Simulation summary

Formula & Space group & Functional & Result & lab value \\
\hline
rhombohedral Ca$_2$Ni$_3$Cu & R$\bar{3}$m & DFT-r2SCAN & formation enthalpy -0.11 eV/atom & - \\
monoclinic Sc$_2$Pd$_2$BiSb & Pm & DFT-r2SCAN & scandium 3d occupation number per atom 1.8; occupied Sc 3d band centre relative to the VBM -2.53 eV; palladium 4d occupation number per atom 9.3; occupied Pd 4d band centre relative to the VBM -4.10 eV; bismuth 6s occupation number per atom 1.7; occupied Bi 6s band centre relative to the VBM -11.80 eV & - \\
Au7Sn5 & P-1 & DFT-r2SCAN & Au 5d partial density of states at the Fermi level per eV per Au atom 0.080; Sn 5s partial density of states at the Fermi level per eV per Sn atom 0.075; Sn 5p partial density of states at the Fermi level per eV per Sn atom 0.48 & - \\
monoclinic C$_2$H$_4$N$_8$O$_2$Zn & C2/c & r2SCAN+rVV10 & G-modulus 10.5 GPa; modulus of elasticity 28.9 GPa; Poisson's ratio σ 0.37; density ρ 2.39 g/cm3; bulk modulus B 27.6 GPa; elastic anisotropy (universal index) 13 & - \\
orthorhombic Gd$_3$NbO$_7$ & C222$_1$ & DFT-r2SCAN & G-modulus 78.8 GPa; modulus of elasticity 199 GPa; Poisson's ratio σ 0.27; density ρ 7.40 g/cm3; bulk modulus B 136 GPa; elastic anisotropy (universal index) 0.34 & - \\
orthorhombic BaCaZnSb$_2$ & Cmc2$_1$ & r2SCAN+rVV10 shifted to the HSE06 gap & long-wavelength refractive index 3.33; electronic contribution to the dielectric constant 11.1; real part of the complex refractive index at 589 nm 4.31; zero-frequency electronic birefringence Δn(0) 0.080; Δn(589 nm) 0.400; photon energy hν at the 1 per micron onset of direct absorption 0.88 eV & - \\
tetragonal VW$_2$Ru$_9$ & P4/mmm & DFT-r2SCAN & formation enthalpy -0.04 eV/atom & - \\
tetragonal Sr$_2$CaPd$_4$Ga$_3$ & P$\bar{4}$m2 & DFT-r2SCAN & CIE 1976 lightness 79; colour parameter a* 2; colour coordinate b* 12; C* value in CIELAB color space 12 & - \\
orthorhombic Ca$_3$YSb$_2$ & Immm & r2SCAN+rVV10 & minimum Ca–Sb interatomic distance 3.17 Å; minimum Y–Sb interatomic distance 3.21 Å & - \\
triclinic CsBiCuF$_6$ & P1 & r2SCAN+U & cesium 5p occupation number per atom 6.0; occupied Cs 5p band centre relative to the VBM -5.16 eV; bismuth 6s occupation number per atom 1.8; occupied Bi 6s band centre relative to the VBM -7.18 eV; bismuth 6p occupation number per atom 1.0; occupied Bi 6p band centre relative to the VBM -3.53 eV & - \\
YMg2P2 & P-3m1 & DFT-r2SCAN & density of states at the Fermi level 0.28 per eV per atom & - \\
cubic Ag$_9$In$_4$ & P$\bar{4}$3m & DFT-r2SCAN & interband ε$_2$ at 3 eV 7.7; interband ε$_2$ at 5 eV 2.8 & - \\
Zr2Ni2In & Cmmm & DFT-r2SCAN & Bader partial charge averaged over Zr sites 1.46 e; Bader partial charge averaged over Ni sites -1.16 e; Bader partial charge averaged over In sites -0.60 e & - \\
C2H6MnO6P2 & P-1 & r2SCAN+rVV10 & cell volume per atom 9.4 Å^3/atom & volume 9.61 Å³/atom (298 K, diffraction) \\
rhombohedral FeIn(BO$_3$)$_2$ & R$\bar{3}$ & r2SCAN+U & splitting between the top valence band and the next same-spin band 0.22 eV & - \\
monoclinic La$_6$As$_2$PTe$_3$ & C2/m & r2SCAN+rVV10 & La 5d partial density of states at the Fermi level per eV per La atom 0.66; La 4f partial density of states at the Fermi level per eV per La atom 0.094; As 4s partial density of states at the Fermi level per eV per As atom 0.002; As 4p partial density of states at the Fermi level per eV per As atom 0.063; P 3p partial density of states at the Fermi level per eV per P atom 0.049; Te 5s partial density of states at the Fermi level per eV per Te atom 0.002 & - \\